Calculated properties

Sc2MnIr3 in No. 164
functional: PET-OMat-S (machine-learned potential)
bulk modulus B: 167 GPa

K4IrS4 in C2/m
functional: GGA-PBEsol
remark: not the ground state
lowest ω_opt(Γ) (< 0 if imaginary): 61.76 1/cm

Ir3RuTe8 in No. 148
functional: MS0
density of states within about 0.4 eV of the Fermi energy: 0.614 states/eV per atom

Li2InBS4 in Ama2
functional: SCAN+rVV10
remark: doubtful: it includes the strain energy of another functional's geometry
E_form: -1.01 eV per atom

HoCoC in No. 131, at a pressure of 2.5 GPa
functional: r2SCAN meta-GGA
density of states within about 0.2 eV of the Fermi energy: 1.773 states/eV per atom
spin polarisation near the Fermi level: -81.62 %
largest atomic spin magnetic moment: 3.672 Bohr magnetons

FeP in I4/mmm
functional: HSE03
calculated band gap Eg: 0.00 eV

OsNiF6 in No. 148
functional: HSE06 hybrid DFT
largest atomic spin magnetic moment: 1.805 Bohr magnetons

silver(I) tricyanomethanide (AgC4N3) in No. 46
functional: SevenNet-l3i5+D3(BJ) (machine-learned potential)
atomic volume: 15.4 A^3/atom

CdGeMg2O4 in No. 25, keeping the CdSnMg2O4 lattice
functional: HSE06+BSE
median optical transition energy E_med: 4.226 eV

CdMgS2 in No. 122, keeping the PbMgS2 lattice
functional: r2SCAN meta-GGA
calculated minimum vertical band gap: 1.956 eV

PtRuNiSi3 in Pm
functional: GGA-PBEsol
atomic volume: 12.9 A^3/atom

Cu2Co2PtAl5 in No. 12
functional: PET-OMat-S (machine-learned potential)
E_form: -0.51 eV per atom

Rb2SeCl4Br2 in No. 139
functional: HSE06 hybrid DFT
calculated minimum vertical band gap: 3.275 eV
hole effective mass (harmonic mean over directions): 1.481 m₀

Pt4NiCu5 in No. 12
functional: LDA+SOC
net magnetic moment μ: 0.00 μB/atom

Y5CSe4 in No. 87
functional: GGA-PBEsol
atomic volume: 21.8 A^3/atom

SnCd3STe3 in No. 156, (11-20) biaxial strain, ε = +0.8%
functional: BLYP+D3
calculated band gap Eg: 0.00 eV

BaAg2CuF8 in No. 82
functional: PBEsol+DMFT
maximum dynamically screened moment of a d shell in the paramagnetic state: 0.980 Bohr magnetons
largest instantaneous d-shell magnetic moment: 0.993 Bohr magnetons

Zr2S in P63/mmc
functional: HSE12s
calculated band gap Eg: 0.00 eV

Cs4InCuAs2 in No. 12
functional: PET-OMAD-S (machine-learned potential)
remark: without LO-TO splitting
ω_max(Γ): 246 1/cm

C13H12N2O2 in No. 2, (001) biaxial strain, ε = +1.6%
functional: RS-DDH
calculated minimum vertical band gap: 5.487 eV

CaLaGeSn in Amm2
functional: GGA-PBEsol
bulk modulus B: 56 GPa

Au2CuSn4 in No. 166
functional: BEEF-vdW
density of states within about 0.2 eV of the Fermi energy: 0.434 states/eV per atom

LuVPO in Pmma, +1% biaxial strain in the (100) plane
functional: r2SCAN meta-GGA
atomic volume: 17.2 A^3/atom

Nb2In in No. 139
functional: HISS
calculated band gap Eg: 0.00 eV

In3AlSb4 in No. 10
functional: SCAN+rVV10
density of states within about 0.2 eV of the Fermi energy: 0.575 states/eV per atom

pre-perovskite PbTiO3 in I4/m, at 10 GPa
functional: r2SCAN meta-GGA
atomic volume: 13.1 A^3/atom
experimental value: PbTiO3 (I4/m) at ambient pressure: volume = 14.65 Å³/atom (293 K, diffraction)

Hg3Cu7 in No. 12
functional: PET-MAD-S 1.6 (machine-learned potential)
E_form: 0.15 eV per atom

rock-salt InN in Fm-3m, -2.4% biaxial strain in the (001) plane
functional: WC
remark: without LO-TO splitting
ω_max(Γ): 361 1/cm
experimental value: InN (F-43m): highest zone-centre phonon = 457 cm⁻¹ (film, Raman scattering)

SnGe3 in R3m
functional: GGA-PBEsol
atomic volume: 25.7 A^3/atom

MnCr2GeS6 in No. 146, R3 atomic arrangement with 25% mixed pairs
functional: r2SCAN meta-GGA
density of states within about 0.4 eV of the Fermi energy: 0.306 states/eV per atom
spin polarisation near the Fermi level: 36.63 %
largest atomic spin magnetic moment: 4.199 Bohr magnetons
ΔE relative to the R3 ordered structure (100% unlike pairs): 6.456 meV per atom

MoPd in No. 51
functional: TPSS
density of states within about 0.2 eV of the Fermi energy: 0.818 states/eV per atom
average electron speed at the Fermi level: 3.636 10⁵ m/s

gray elemental selenium, +3% uniaxial strain parallel to [11-20]
functional: rev-vdW-DF2
atomic volume: 25.6 A^3/atom
experimental value: unstrained Se (P3121): volume = 26.10 Å³/atom (diffraction)